Q: What does PET-OMat-S+D3(BJ) (machine-learned potential) give for a nanosheet of Mo2S2SeTe (space group Cm) (thickness 1 layer)?
A: The E_form is -0.62 eV per atom.

Task: estimate the vdW-DF-C09 result for BaZrAl4Si3Ge (space group Pm).
Answer: E_form -0.25 eV per atom

Q: What does PET-OMAD-S (machine-learned potential) give for a nanosheet of Tl5InI6?
A: The E_form is -0.63 eV per atom.

Q: What does DFT-PBEsol give for ordered Ga0.5Al0.5P (space group Pmc2_1)?
A: The E_form is -0.49 eV per atom.

Task: estimate the DFT (r2SCAN) result for P2TaNbO8 (space group Immm).
Answer: E_form -2.14 eV per atom

Task: estimate the DFT-PBE result for ordered Si1.5Ge0.5C (space group Imm2) (remark: doubtful: it includes the strain energy of another functional's geometry).
Answer: E_form 0.13 eV per atom

Q: What does RPBE give for Ba4TiNbSn2O12 (space group I4/mmm) (remark: doubtful: it includes the strain energy of another functional's geometry)?
A: The E_form is -2.43 eV per atom.

Q: What does DFT (r2SCAN) give for FeSi-type CoSi (remark: doubtful: it includes the strain energy of another functional's geometry)?
A: The E_form is -0.48 eV per atom.
When it is measured, the formation enthalpy is -100 kJ/mol (298 K).

Q: What does DFT (r2SCAN) give for a nanosheet of ordered As2Se2.5S0.5 (remark: doubtful: it includes the strain energy of another functional's geometry)?
A: The E_form is -0.11 eV per atom.

Task: estimate the DFT-PBEsol result for TaN (space group P63/mmc).
Answer: E_form -1.15 eV per atom
In the lab, TaN (phase not stated) shows a formation enthalpy of -58.2 kcal/mol (298 K).

Q: What does DFT (r2SCAN) give for a nanosheet of ordered MoTe1.5S0.5 (space group Cm) (thickness 1 layer) (remark: doubtful: it includes the strain energy of another functional's geometry)?
A: The E_form is -0.43 eV per atom.

Q: What does DFT-PBE give for TaMoO4 (space group P2_1/c)?
A: The E_form is -2.10 eV per atom.

Task: estimate the DFT-PBEsol result for SiO2 (space group Cc) (remark: doubtful: it includes the strain energy of another functional's geometry).
Answer: E_form -2.68 eV per atom
As measured, SiO2 (Cc) has a formation enthalpy of -907.4 kJ/mol (298.15 K, assessed thermochemical data).

Q: What does SevenNet-l3i5 (machine-learned potential) give for CoAuPb4 (space group I422)?
A: The E_form is 0.14 eV per atom.

Task: estimate the SevenNet-0+D3(BJ) (machine-learned potential) result for Cu4InGa3O8 (space group P-3m1).
Answer: E_form -1.29 eV per atom

Task: estimate the PET-MAD-S 1.6+D3(BJ) (machine-learned potential) result for Bi3SbSeS2Te3 (space group Cm).
Answer: E_form -0.31 eV per atom

Task: estimate the vdW-DF-cx result for a nanosheet of ordered GeTe0.25Se0.75 (remark: doubtful: it includes the strain energy of another functional's geometry).
Answer: E_form -0.05 eV per atom

Q: What does DFT (r2SCAN) give for pyrite-type MgTe2?
A: The E_form is -0.71 eV per atom.

Q: What does WC give for In3AlP4 (space group Pmm2) (remark: doubtful: it includes the strain energy of another functional's geometry)?
A: The E_form is -0.31 eV per atom.

Task: estimate the DFT (LDA) result for Fe6CoPdNi2 (space group P4mm) (remark: doubtful: it includes the strain energy of another functional's geometry).
Answer: E_form 0.10 eV per atom

Q: What does revPBE give for Cu3Zn2Pd (space group P-3m1)?
A: The E_form is -0.16 eV per atom.

Q: What does AM05 give for Tl2ZnI4 (space group P21)?
A: The E_form is -0.87 eV per atom.

Task: estimate the MACE-MPA-0 (machine-learned potential) result for YGaAl2O6 (space group R3).
Answer: E_form -2.91 eV per atom

Q: What does PBE+D3(BJ) give for a nanosheet of Pt3Se4Te2 (space group P3m1) (thickness 1 layer)?
A: The E_form is -0.30 eV per atom.

Q: What does revPBE give for TlSrI3 (space group Cmcm) (remark: doubtful: it includes the strain energy of another functional's geometry)?
A: The E_form is -1.34 eV per atom.

Q: What does DFT (LDA) give for RuIrO4 (space group P-42_1m)?
A: The E_form is -1.40 eV per atom.

Task: estimate the DFT-PBEsol result for NiFe (space group P-6m2).
Answer: E_form 0.01 eV per atom

Task: estimate the DFT-PBEsol result for TiGe3N4O2 (space group P1).
Answer: E_form -0.89 eV per atom

Task: estimate the PET-OMAD-S (machine-learned potential) result for TaTiC2 (space group P4/mmm).
Answer: E_form -0.89 eV per atom

Task: estimate the PBE+D3(BJ) result for a nanosheet of CdSiS3 (space group P3m1) (thickness 1 layer).
Answer: E_form -0.32 eV per atom

Task: estimate the rev-vdW-DF2 result for ScAl5N6 (space group C2/m) (remark: doubtful: it includes the strain energy of another functional's geometry).
Answer: E_form -1.53 eV per atom

Task: estimate the PET-MAD-S 1.6 (machine-learned potential) result for BaRhAgAs2 (space group I-4m2).
Answer: E_form -0.61 eV per atom